When Cd3PBi (Pmm2) is calculated with PBEsol, the energy of formation is 0.11 eV per atom.

Experimentally, InAs (F-43m) has a volume of 27.79 Å³/atom (diffraction). When WZ indium(III) arsenide is calculated with PET-MAD-S 1.6 (machine-learned potential), the volume is 28.4 Å³ per atom.

Measurements on unstrained Fe0.5Ni0.5 (alloy, Fm-3m) find an ordered moment of 2.54 μB (single crystal, for Fe, 300 K, disordered, neutron scattering). We ran PBE on NiFe (R-3m) (+0.5% biaxial strain in the (0001) plane) and found that its density of states within about 0.2 eV of the Fermi level is 0.933 states/eV per atom, its mean Fermi velocity is 3.390 10⁵ m/s, its spin polarisation near the Fermi level is -63.50 %, its largest spin moment on one atom is 2.576 μB and its mean in-plane stress, positive in tension is 1.729 GPa.

When Al2 As1 In1 P2 (Imm2, #44) (on the lattice of GaAl2P2As) is calculated with PBEsol, the mean distance to the nearest neighbour is 2.363 Å and the mean distance from the In site to its 4 nearest neighbours is 2.500 Å.

We ran PET-OMAD-S (machine-learned potential) on Ga3AlSb4 (P3m1) and found that its volume is 28.7 Å³ per atom.

We ran PET-OMat-S (machine-learned potential) on Al1 P3 Sc2 (Immm, #71) and found that its energy of formation is -1.04 eV per atom.

When CuBr (F-43m) is measured, the volume is 23.03 Å³/atom (diffraction). We ran PBE on γ-cuprous bromide (F$\bar{4}$3m, #216) and found that its volume is 23.7 Å³ per atom.

We ran r²SCAN+D4 on Cd3 H4 O5 (P$\bar{3}$m1, #164) (remark: doubtful) and found that its hole mass (harmonic mean over directions) is 1.075 m_e.